HSE06 run on Ca2GaNbO6 (I4/m, no. 87) finished: volume = 11.5 Å³/atom
PBEsol run on NaSbV4O12 (P-1, no. 2), (001) in-plane biaxial strain of +1% finished: lattice constant a = 5.433 Å, lattice constant b = 7.230 Å, lattice constant c = 7.191 Å, density = 3.460 g/cm³, mean distance to the nearest neighbour = 1.773 Å, shortest distance from Sb to its first shell of neighbours = 2.210 Å
TASK run on Zr4CrN5 (R-3m, no. 166), ε_[0001] = +3.6%, uniaxial finished: net moment = 0.24 μB/atom
MACE-MPA-0 (machine-learned potential) run on MnNi2Bi3S6 (C2/m, no. 12) finished: shear modulus (Hill average) = 16.54 GPa, Young's modulus (Hill average) = 46.08 GPa, Poisson's ratio (Hill average) = 0.393, longitudinal speed of sound in a polycrystal = 3.833 km/s, transverse speed of sound in a polycrystal = 1.608 km/s, elastic Debye temperature = 194.9 K
SevenNet-0 (machine-learned potential) run on MgZnZr2P4O16 (C2/m) finished: lowest optical phonon at the zone centre (negative if imaginary) = -56.05 cm⁻¹
r2SCAN+rVV10 run on TiSn2S4Se2 (C2/m, no. 12) finished: mean distance from the Ti site to its 6 nearest neighbours = 2.512 Å
mBEEF run on LaMnTiSn2 (I-4m2, no. 119) (remark: doubtful) finished: density of states within about 0.2 eV of the Fermi level = 0.667 states/eV per atom, spin polarisation near the Fermi level = -28.71 %, largest spin moment on one atom = 3.738 μB
vdW-DF3-opt2 run on SrTiH4 (R-3m, no. 166), at a pressure of 4 GPa finished: volume = 10.0 Å³/atom
HSE06 run on NiCu4Al2 (I4mm, no. 107) (remark: doubtful: the cells may differ in a second way, such as a distortion that only some of them made, so their differences needn't come from the stated change) finished: density of states within about 0.2 eV of the Fermi level = 0.279 states/eV per atom
PBEsol run on Y3Sc3RhPbSi (P-6, no. 174), (0001) in-plane biaxial strain of -1.2% finished: energy relative to the unstrained cell = 2.385 meV/atom, mean in-plane stress, positive in tension = -1.261 GPa
LDA run on MgPb3Sn2Se6 (P3m1, no. 156) finished: volume = 25.5 Å³/atom
evGW0@PBEsol run on C2H8ClNOSn (P-1, no. 2) finished: computed band gap = 6.02 eV
PBEsol run on L12 TiCo3, ε_[111] = -1.5%, uniaxial (remark: doubtful) finished: volume = 10.9 Å³/atom; vs experiment: unstrained TiCo3 (Pm-3m): volume 11.38 Å³/atom (diffraction)
r2SCAN run on BaAl2HfO6 (P4/mmm, no. 123) finished: hole mass (harmonic mean over directions) = 2.012 m_e
SG4 run on ordered Mg0.25Cd0.75Se0.25Te0.75 (R3m, no. 160) finished: mean electron mass = 0.09 m_e
PBEsol run on Ta2IrAl3 (P63/mmc), at 16 GPa finished: density of states within about 0.4 eV of the Fermi level = 0.488 states/eV per atom
HSE06 run on Sc3O (R-3c, no. 167) finished: computed band gap = 0.00 eV
LDA run on Hg2ZnSb2 (P3m1), +1% biaxial strain in the (0001) plane, other dimensions held finished: computed band gap = 0.00 eV
r2SCAN run on MoAlF6 (Fm-3m, no. 225) finished: volume = 14.2 Å³/atom
HSE06 run on HfPdCoGa (F-43m, no. 216) finished: net moment = 0.47 μB/atom
PBEsol run on ordered MnClBr0.5I0.5 (Cm, no. 8), magnetic ordering: 120° spiral finished: largest spin moment on one atom = 4.508 μB, energy relative to the parallel start = -19.17 meV per Mn atom
SevenNet-0 (machine-learned potential) run on InCuO (P2_1/m, no. 11) (remark: doubtful: it relaxed to a cell whose proportions differ from the given one's by over 8%) finished: lowest optical phonon at the zone centre (negative if imaginary) = -62.33 cm⁻¹
HSE06 run on Hf7Te (Fm-3m, no. 225) finished: density of states within about 0.2 eV of the Fermi level = 0.903 states/eV per atom
PBEsol run on ScMnNS (P4/mmm, no. 123) finished: energy of formation = -1.01 eV/atom
HSE06+D3 run on C2H4O2SSe (Pc, no. 7), ε_[010] = -1%, uniaxial finished: mean electron mass = 1.09 m_e
SevenNet-0 (machine-learned potential) run on WAl8 (I4/mmm) (remark: doubtful: it relaxed to a cell whose proportions differ from the given one's by over 8%) finished: volume = 15.9 Å³/atom
r2SCAN+rVV10 run on CoPtIr2Si5 (P3m1, no. 156) finished: energy of formation = -0.41 eV/atom
WC run on FePt2Ni (P4/mmm, no. 123), (001) in-plane biaxial strain of -0.75% finished: density of states within about 0.2 eV of the Fermi level = 0.845 states/eV per atom, mean Fermi velocity = 3.346 10⁵ m/s, spin polarisation near the Fermi level = -55.35 %, largest spin moment on one atom = 3.211 μB
AM05 run on V4Mo3Ru2 (P-3m1, no. 164), at a pressure of 2 GPa finished: computed band gap = 0.00 eV
PET-OMAD-S (machine-learned potential) run on CaPb2Te3 (P-3m1), on the lattice of SrPb2Te3 finished: bulk modulus = 34 GPa
MACE-MPA-0 (machine-learned potential) run on ZrTiSi (Pnma, no. 62) finished: lowest optical phonon at the zone centre (negative if imaginary) = 104.5 cm⁻¹
BEEF-vdW run on Mg5Ag3 (Cmmm) (remark: doubtful: it includes the strain energy of another functional's geometry) finished: energy of formation = -0.15 eV/atom